First-principles data

| Formula | Space group | System | Method | Remark | Result | experiment |
|---|---|---|---|---|---|---|
| Ta₂TiSi₃C₆ | P3m1 | B atom occupying a C lattice site (site 5 of 6), substitution level 1/18 | BEEF-vdW | - | mean density of states in a window of roughly ±0.4 eV centred on EF 0.311 states/eV per atom | - |
| Mn-Co compound Mn₄Co₃ | R-3 | Mg atom occupying a Mn lattice site (next to 6 Co and 2 Mn), substitution level 1/16 | DFT (PBEsol) | doubtful | ΔE_sub 0.3 eV | - |
| rubidium bismuth fluoride Rb₃BiF₆ | R3 | neutral Rb monovacancy (site 1 of 3), 30 atoms per supercell, pure elements as reference | DFT (PBEsol) | - | formation energy 4.5 eV | - |
| Sc2NiAl | - | (110) film, about 9 Å thick, with Ga for the outermost Al | HSE06 hybrid DFT | - | calculated band gap 0.0 eV | - |
| hafnium cobalt boride HfCo₂B₂ | I4/mmm | (100) face, slab thickness = 5.1 Å | DFT (PBEsol) | - | E_vac − EF 4.7 eV | - |
| Ag-Al compound AgAl₃ | P4/nmm | (100) face, slab thickness = 5.7 Å | r2SCAN meta-GGA | - | E_vac − EF 4.1 eV | - |
| Zn2PN3 | Cmc21 | Sn substituting for P, 1 in 6 | GAM | doubtful: it includes the strain energy of another functional's geometry | ΔE_sub 4.9 eV | - |
| Ru-Co-Ni compound Ru₃Co₂Ni₂ | Cm | (010) face, slab thickness = 3.9 Å | r2SCAN meta-GGA | - | mean density of states in a window of roughly ±0.2 eV centred on EF 1.162 states/eV per atom; near-EF spin polarization -25.82 %; maximum local spin moment 2.049 μB | - |
| Nb₄VC₂N₃ | Amm2 | neutral vanadium monovacancy, 50 atoms per supercell, pure elements as reference | SevenNet-l3i5 (machine-learned potential) | - | formation energy 4.1 eV | - |
| magnesium cadmium zinc sulfide Mg₂CdZn₃S₆ | P31m | - | DFT (PBEsol) | - | bulk modulus K 67 GPa | - |
| SnGe₃O₆ | R3 | - | r2SCAN+rVV10 | - | D_calc 5.077 g/cc; mean distance to the closest neighbouring atom 1.936 Å; lattice parameter a 5.042 Å; cell parameter along the c axis 19.28 Å; average bond length from Sn to its 3 closest atoms 2.050 Å; average bond length from Ge to its 3 closest atoms 1.954 Å | - |
| calcium molybdenum oxide Ca₆MoO₈ | Fm-3m | neutral Mo self-interstitial, 30 atoms per supercell, pure elements as reference | GAM | doubtful: it includes the strain energy of another functional's geometry | formation energy 3.8 eV | - |
| ZnCN2 | R-3m | (11-20) surface, 9.7 Å film | HSEsol | - | calculated band gap 3.1 eV | bulk ZnCN2 (I-42d): band gap = 4.32 eV (indirect gap) |
| Y-Sc-Pd-Sn compound YScPd₄Sn₂ | R-3m | (11-20) face, slab thickness = 9.3 Å | DFT-LDA | - | E_vac − EF 3.7 eV | - |
| D022 niobium trialuminide | - | Hg atom occupying an Al lattice site (site 2 of 2), substitution level 1/27 | HSE06 hybrid DFT | - | ΔE_sub 1.3 eV | - |
| Sc-Rh-Ni-Zn compound Sc₄RhNi₂Zn | R-3m | Ru atom occupying a Rh lattice site, substitution level 1/4 | r2SCAN+rVV10 | - | ΔE_sub 0.7 eV | - |
| chalcopyrite copper gallium sulfide | - | Ta atom occupying a Ga lattice site, substitution level 1/8 | r2SCAN meta-GGA | - | ΔE_sub 1.3 eV | - |
| Ca-Pd-Cu compound Ca₃PdCu | - | (010) slab, ≈8-Å-thick layer with the outermost Ca substituted by Ba, indices in the ordered crystal's lattice basis | r2SCAN meta-GGA | - | E_vac − EF 2.4 eV | - |
| Au-Ag compound Au₃Ag₂ | I4/mmm | neutral Au monovacancy (next to 4 Ag and 8 Au), periodic cell with 25 atoms | HSE06 hybrid DFT | - | mean density of states in a window of roughly ±0.4 eV centred on EF 0.219 states/eV per atom | - |
| Ag-Cu compound Ag₂Cu₇ | C2/m | (100) face, slab thickness = 5.2 Å | HSE06 hybrid DFT | doubtful: it includes the strain energy of another functional's geometry | surface energy per unit area 1.2 J/m² | - |
| Y4SnC2Bi | P-6m2 | neutral C vacancy, 32-atom cell, from the pure elements | HSE06 hybrid DFT | doubtful: it includes the strain energy of another functional's geometry | formation energy 1.6 eV | - |
| Cu2AlGaTe4 | C2 | - | r2SCAN meta-GGA | - | D_calc 5.567 g/cc; mean distance to the closest neighbouring atom 2.593 Å; average bond length from Ga to its 4 closest atoms 2.649 Å; average bond length from Al to its 4 closest atoms 2.639 Å | - |
| lutetium bismuth oxide LuBi₃O₆ | R-3 | - | DFT (PBEsol) | - | lattice parameter a 10.12 Å; cell parameter along the c axis 11.07 Å | - |
| CuSbS2 | C2/c | (110) surface, 4.9 Å film | r2SCAN meta-GGA | doubtful: it includes the strain energy of another functional's geometry | surface energy per unit area 0.1 J/m² | - |
| barium palladium zinc arsenide Ba₂Pd₄ZnAs₃ | P-4m2 | neutral Zn-on-As antisite (4-fold site), 30 atoms per supercell, pure elements as reference | HSE06 hybrid DFT | doubtful: it includes the strain energy of another functional's geometry | formation energy 1.0 eV | - |
| Nb-Ru compound Nb₇Ru | I4/mmm | (100) face, slab thickness = 6.9 Å | PET-OMat-S (machine-learned potential) | - | surface energy per unit area 2.2 J/m² | - |
| Sc2N | P63mc | - | r2SCAN+D3(BJ) | - | volume 16 Å³ per atom | - |
| full-Heusler MgPd₂Sb | - | (110) face, slab thickness = 6.8 Å | r2SCAN meta-GGA | - | E_vac − EF 4.5 eV | - |
| strontium calcium tin silicide Sr₆Ca₆SnSi₅ | P-6 | - | GAM | - | SrCaSn–SrCaSi mixing energy (P-62m endmembers as reference) 7.689 meV/atom | - |
| Ti-Zn-Ga compound TiZnGa | P-6m2 | (11-20) face, slab thickness = 16.7 Å | r2SCAN meta-GGA | - | E_vac − EF 4.7 eV | - |
| Cu3PS4 | Pmn21 | Fe substituting for P, 1 in 4 | HSE06 hybrid DFT | doubtful: it includes the strain energy of another functional's geometry | ΔE_sub 1.1 eV | - |
| In₅NP₃As | Cm | (010) face, slab thickness = 4.0 Å | MS1 | doubtful: it includes the strain energy of another functional's geometry | surface energy per unit area 0.5 J/m² | - |